## Ga2Ni3Ba (P6/mmm)
DFT (LDA) results
cell volume per atom: 15.6 Å3/atom

## CdPbSSe (P3m1)
DFT-PBEsol results
cell volume per atom: 27.5 Å3/atom

## β-Co2As2O7 (C2/m), at 10 GPa
hybrid DFT (HSE06) results
cell volume per atom: 11.1 Å3/atom
experiment: Co2As2O7 (P-1) at ambient pressure: volume 11.81 Å³/atom (295 K, diffraction)

## CuNi2PdSc4 (R-3m), +1.5% shear, axes [0001] and [1-100]
PET-OMAD-S (machine-learned potential) results
strain energy: 0.442 meV/atom
shear component of the stress tensor: 0.587 GPa

## rhombohedral boron nitride, uniaxially strained by -1% along [11-20]
GFN1-xTB (tight binding) results
cell volume per atom: 9.2 Å3/atom
experiment: unstrained BN (F-43m): volume 5.91 Å³/atom (diffraction)

## LiIrBi2O6 (R3), -2.4% biaxial strain in the (11-20) plane
DFT-PBEsol results
cell volume per atom: 12.1 Å3/atom

## ScMgB4 (Pmma), superlattice, 2/2 stacking
DFT (r2SCAN) results
electron-phonon mass enhancement parameter λ: 0.245
electron mean free path at 300 K: 19.75 nm

## tungsten digermanide (WGe2) (Fddd)
DFT (r2SCAN) results
DOS near EF (about ±0.2 eV): 0.424 states/eV per atom
polarization-averaged intraband plasma energy: 3.992 eV
bulk resistivity × MFP, directional mean: 16.21 10⁻¹⁶ Ω m²

## GaAuTi (F-43m), with the lattice vectors of HfAuGa
evGW@r2SCAN results
calculated energy gap: 0.70 eV

## α-tungsten trioxide (P4/ncc), -1% biaxial strain parallel to (001)
hybrid DFT (HSE06) results
cell volume per atom: 13.5 Å3/atom
experiment: unstrained WO3 (P4/ncc): volume 13.74 Å³/atom (diffraction)

## CuZrSc4 (P4/mmm)
r2SCAN+SOC results
enthalpy of formation: -0.07 eV per atom

## Ti7AlN2 (Fm-3m)
AM05 results
DOS near EF (about ±0.2 eV): 1.022 states/eV per atom

## FrAgCu2Se2 (C2/m)
DFT-PBEsol results
enthalpy of formation: -0.36 eV per atom

## In3Al2P4Sb (Imm2), +0.8% uniaxial strain along [100]
SevenNet-0 (machine-learned potential) results
cell volume per atom: 25.9 Å3/atom

## ordered Ta0.5Nb0.5V2 (F-43m)
DFT (r2SCAN) results
crystallographic density Dx: 8.813 g/cm³
mean nearest-neighbor separation: 2.659 Å
lattice constant a: 7.114 Å
average distance from the Ta site to its 16 nearest neighbors: 2.982 Å

## SnAu (I4/mmm)
DFT-PBEsol results
enthalpy of formation: -0.13 eV per atom
experiment: SnAu (P63/mmc): formation enthalpy -30.5 kJ/mol (at 273 K, by metal solution calorimetry)

## NbTiB2 (Pm)
optB86b-vdW results
DOS near EF (about ±0.4 eV): 0.414 states/eV per atom

## cadmium stannate (Cd2SnO4) (Pbam), uniaxially strained by +0.75% along [001]
PET-MAD-S 1.6+D3(BJ) (machine-learned potential) results
average κL at 300 K: 7.229 W/(m K)
mean κ_lat of the monoisotopic crystal at T = 300 K: 7.317 W/(m K)

## HgNa2Se2 (I4/mmm), +1.6% biaxial strain parallel to (001)
DFT (LDA) results
calculated energy gap: 0.95 eV

## NbSrNO2 (I4cm), uniaxially strained by -1% along [110]
hybrid DFT (HSE06) results
average lateral strain: 0.348 %

## ordered Ta0.5Nb0.5Ru2Ir (I4/mmm)
DFT-PBEsol results
enthalpy of formation: -0.36 eV per atom

## alpha-vanadium pentoxide (Pmmn), (100)-plane biaxial strain: +3%, cell clamped out of plane
DFT-PBEsol results
static relative permittivity: 17.8
experiment: unstrained V2O5 (Pmmn): static permittivity 14

## aluminum nitride (AlN), -2.4% biaxial strain parallel to (11-20)
DFT (LDA) results
cell volume per atom: 9.8 Å3/atom
experiment: unstrained AlN (P63mc): volume 10.43 Å³/atom (diffraction)

## Ga3InN3Sb (P3m1)
hybrid DFT (HSE06) results
lowest ω_opt(Γ) (< 0 if imaginary): 36.25 cm⁻¹

## Sn2Cu2Pt (P-6m2)
DFT (r2SCAN) results
DOS near EF (about ±0.2 eV): 0.276 states/eV per atom
polarization-averaged intraband plasma energy: 5.332 eV
intraband plasma frequency ωp (E ∥ ab): 5.562 eV
Drude ħω_p (c-axis component): 4.840 eV
bulk resistivity × MFP, directional mean: 15.21 10⁻¹⁶ Ω m²
resistivity–mean free path product in the basal plane: 14.54 10⁻¹⁶ Ω m²

## Al2Pt5Y (I4/mmm)
DFT-PBEsol results
lattice constant a: 4.071 Å
c: 14.99 Å
crystallographic density Dx: 14.95 g/cm³
mean nearest-neighbor separation: 2.649 Å
experiment: a = 4.075, c = 14.948 Å (polycrystal, Guinier powder X-ray diffraction)

## γ''-Ni3Nb, uniaxially strained by -1% along [001]
hybrid DFT (HSE06) results
DOS near EF (about ±0.2 eV): 0.278 states/eV per atom
average vF: 5.976 10⁵ m/s
strain energy: 0.891 meV/atom
uniaxial stress (tension positive): -2.356 GPa

## InNa3I2Cl4 (P-1), (001)-plane biaxial strain: +3%, cell clamped out of plane
DFT-PBEsol results
remark: without LO-TO splitting
highest Γ-point phonon frequency: 215 cm⁻¹

## HfFr2F6 (P-3m1)
DFT (r2SCAN) results
enthalpy of formation: -3.68 eV per atom

## K2SbO3F (I4mm)
HLE16 results
CBM effective mass: 0.54 m0

## Bi2CaO4 (R-3m)
hybrid DFT (HSE06) results
calculated direct gap Eg,dir: 3.482 eV

## BeLiP (P-6m2)
DFT (r2SCAN) results
cell volume per atom: 12.5 Å3/atom
experiment: BeLiP (P4/nmm): volume 13.15 Å³/atom (diffraction)